Within DFT (r2SCAN), PdCuO$_2$ (Pmna) is found to have a calculated least direct gap of 1.09 eV.

Within G0W0 from r²SCAN, LaSbOSe$_2$ (Pmn2$_1$) is found to have a least direct gap by G0W0 from r2SCAN of 0.46 eV and an excess of the least direct gap over the band gap by G0W0 from r2SCAN of 0.00 eV. As measured, LaSbOSe2 (P4/nmm) has a band gap of 1.0 eV (powder, diffuse reflectance).

PtSi$_2$O$_6$ (P$\bar{1}$) was studied in r²SCAN+rVV10, where its shear modulus equals 26.9 GPa and its Young's modulus equals 72.6 GPa.

Ru$_3$Mn$_3$BAs$_2$ (P$\bar{6}$2m) was studied in DFT (r2SCAN), where its formation energy equals -0.14 eV per atom.

Within DFT (r2SCAN), NbLi$_2$NaO$_4$ (Pmn2$_1$) is found to have a density of 3.23 g/cm³, an energy above competing phases of 33 meV/atom and a cohesive energy of 5.28 eV/atom.

BiNa$_4$KO$_5$ (C2/m) was studied in r²SCAN+rVV10, where its shear modulus equals 31 GPa and its Young's modulus equals 75 GPa.

Within PBE force theorem, mean field, Mn2FePt4Ga (I4/mmm) (transition: Néel) is found to have a mean-field Néel temperature by the force theorem of 1027 K.

Within DFT (PBE), SnBrCl (Pnma) is found to have a formation energy of -0.92 eV per atom.